Crystal & Space group & Case & Theory & Remark & Calculated direct gap E_g,dir [eV] & lab value \\
\hline
SnSTe & I212121, no. 24 & -3% [100] uniaxial strain & WC & - & 0.941 & - \\
Sc3GaInN5 & Imm2, no. 44 & - & vdW-DF3-opt2 & - & 1.104 & - \\
Ag2Al2S3Se & C2, no. 5 & - & DFT-HSE06 & - & 2.937 & - \\
CsLiI2 & P4/nmm & - & DFT-HSE06 & - & 5.061 & - \\
SiBiS3 & P-31m & - & vdW-DF3-opt2 & - & 1.218 & - \\
CsRhSe2 & R3m, no. 160 & - & DFT-HSE06 & - & 2.004 & - \\
GaB2As3 & P3m1, no. 156 & lattice fixed to that of GaB2P3 & HSE12 & doubtful & 1.824 & - \\
strontium hafnate (SrHfO3) & Cmcm, no. 63 & (001) biaxial strain, ε_∥ = +2%, ε_⊥ = 0 & DFT-HSE06 & - & 5.585 & SrHfO3 (Pnma): band gap 6.1 eV (film, spectroscopic ellipsometry) \\
ScHfTaO6 & P42nm & +4.5% uniaxial strain along [100], other dimensions held & GW (G0W0 from r²SCAN) & - & 5.124 & - \\
GePtS3Se & C2/m & - & DFT-PBEsol & - & 0.774 & - \\
Sr2CdMoO6 & I4/m, no. 87 & lattice fixed to that of Sr2ZnMoO6 & HSE12 & - & 4.340 & - \\
Zr2N2Se & P63/mmc & - & DFT-HSE06 & - & 2.479 & - \\